DFT results

We ran PBE on VNbO4 in Cmmm, orthorhombic (uniaxial strain ε = -4.5% along [100]) and found that its net magnetic moment is 0.3 μB per atom.

We ran LDA on LiVNBr in P-6m2 (on the lattice of LiVNCl) and found that its net magnetic moment is 0.1 μB per atom.

We ran PBE+U on RbAgFeO2 in Cccm, orthorhombic and found that its net magnetic moment is 0.0 μB per atom.

When FeNi2 in I4/mmm is calculated with PBEsol, the net magnetic moment is 1.2 μB per atom. Experiment gives FeNi2 (alloy, Fm-3m) a saturation moment per atom of 1.444 μB (2 K, SQUID).